Simulation summary

1. Pb₅S₃Se₂ (11-20) (space group R-3m), t_film = 4.2 Å: PBEsol EA 3.2 eV
2. Sc2In2AlN5 (space group Imm2), (010) surface, 6.8 Å film: PBE EA 2.9 eV
3. MgZnF₄ (100) (space group P-42₁m), t_film = 4.7 Å: PBEsol EA 3.6 eV
4. Ta₂O₅ (100) (space group Cmmm), t_film = 5.8 Å: PW91 EA 4.1 eV [expt.: Ta2O5 (phase not stated): electron affinity = 3.3 eV]
5. In₃GaTe₂SeS, sheet: HSE06 EA 4.1 eV
6. WZ InP (10-10), t_film = 14.6 Å: PBEsol+D3(BJ) EA 4.4 eV [expt.: InP (F-43m): electron affinity = 4.4 eV (300 K)]
7. cubic Na₃Bi (110), t_film = 10.8 Å: r2SCAN EA 3.1 eV
8. SiC (space group P-6m2), sheet, 3L: LDA EA 3.8 eV [expt.: SiC (4H, P63mc): electron affinity = 3.17 eV]
9. BN (space group Fmm2), sheet, 3L: LDA EA 2.3 eV [expt.: BN (cubic, F-43m): electron affinity = -0.3 eV]
10. Cs2ZrI6 (space group Fm-3m), (111) surface, 20.0 Å film: LDA EA 4.0 eV
11. rock-salt PbSe (001) (space group Fm-3m), t_film = 15.3 Å: PW91 EA 3.8 eV [expt.: PbSe (Fm-3m): electron affinity = 4.2 eV]
12. 3R-MoS₂, sheet, 4L: HSE06@PBE (remark: doubtful) EA 3.8 eV [expt.: MoS2 (P63/mmc): electron affinity = 4 eV]
13. alpha-GeSe (space group Pnma), sheet, 3 layers: rev-vdW-DF2 EA 3.8 eV [expt.: GeSe (Pnma): electron affinity = 4.27 eV (ionisation energy less the band gap)]
14. Sc₂Sb₂SeS₂Te₃, sheet: r2SCAN (remark: doubtful) EA 4.6 eV
15. IrBr₃ (space group C2/m), sheet, 2L: r2SCAN+rVV10 EA 4.0 eV
16. zinc-blende BAs (110), t_film = 15.2 Å: r2SCAN+D3(BJ) EA 4.8 eV
17. In₂GaAsSb₂ (010) (space group Imm2), t_film = 13.5 Å: revPBE+D3 EA 4.2 eV
18. ZrTiO₄ (001) (space group P2/c), t_film = 5.1 Å: PBEsol EA 3.3 eV
19. Y2ScAlO6, (11-20) film, about 8 Å thick, with S for the outermost O: HSEsol EA 3.5 eV
20. monoclinic HfO2 (space group P21/c), (001) surface, 10.6 Å film: LDA EA 3.6 eV [expt.: HfO2 (phase not stated): electron affinity = 2.5 eV]
21. Ga₂AsSb (11-20) (space group P3m1), t_film = 8.4 Å: PBE+D3(BJ) EA 3.8 eV
22. wurtzite MgTe (11-20), t_film = 9.2 Å: HSE06 EA 3.0 eV
23. β-Si₃N₄ (0001), t_film = 7.3 Å: PBE EA 3.9 eV [expt.: Si3N4 (amorphous): electron affinity = 2.1 eV]
24. beta-Sn₃N₄ (0001) (space group P6₃/m), t_film = 3.5 Å: PBE+D3 EA 4.9 eV
25. MgCdTe2 (space group R3m), (11-20) surface, 6.9 Å film: PBE+D4 EA 3.5 eV
26. GaAlN2 (space group R3m), (11-20) surface, 9.4 Å film: PBEsol EA 3.7 eV
27. InAlSbBi (11-20) (space group R3m), t_film = 9.2 Å: PBE+rVV10L EA 3.9 eV
28. Hf2ZrS6 (space group C2/m), sheet, 2 layers: PBE EA 5.5 eV
29. Ga₂SeS (space group R3m), sheet, layer count 1: PBE+D3(BJ) (remark: doubtful) EA 3.7 eV
30. TiPdSi₂ (010) (space group Pmc2₁), t_film = 4.8 Å: optB88-vdW EA 4.6 eV
31. CuInSe2 (space group R3m), (11-20) surface, 6.1 Å film: PBE EA 4.6 eV [expt.: CuInSe2 (chalcopyrite, I-42d): electron affinity = 4.58 eV (300 K)]
32. Bi₂Sb₂Se₃Te₃ (space group C2/m), sheet, 2L: PBE+D3 EA 4.7 eV